Calculations on CrHf3N4 [C2/m] with MACE-MPA-0 (machine-learned potential) yield a bulk modulus of 216 GPa.
With AM05, we obtain for MoTaN2 [P-3m1] a volume of 10.1 Å³ per atom.
With PBEsol, we obtain for ZrScH4 [R-3m] (on the lattice of ScTiH4) a mean distance to the nearest neighbour of 1.955 Å and a mean distance from the Zr site to its 8 nearest neighbours of 1.975 Å.
Calculations on Bi2Se [P-3m1] with PBE+D3(BJ) yield a density of states within about 0.4 eV of the Fermi level of 0.450 states/eV per atom.
With MACE-MPA-0 (machine-learned potential), we obtain for GeScSbS4 [I-4m2] a lowest optical phonon at the zone centre (negative if imaginary) of -161.1 cm⁻¹.
Calculations on AgLiCl2 [R-3m] with PET-OMat-S (machine-learned potential) yield an elastic constant C44 of 1.45 GPa.
Calculations on InGa3P4 [Amm2] with PBE yield a volume of 22.2 Å³ per atom.
Calculations on LaScO3 [R3c] with PBEsol yield a calculated smallest direct gap of 4.186 eV. Experiment gives LaScO3 (Pnma) a band gap of 6.0 eV (onset of optical conductivity).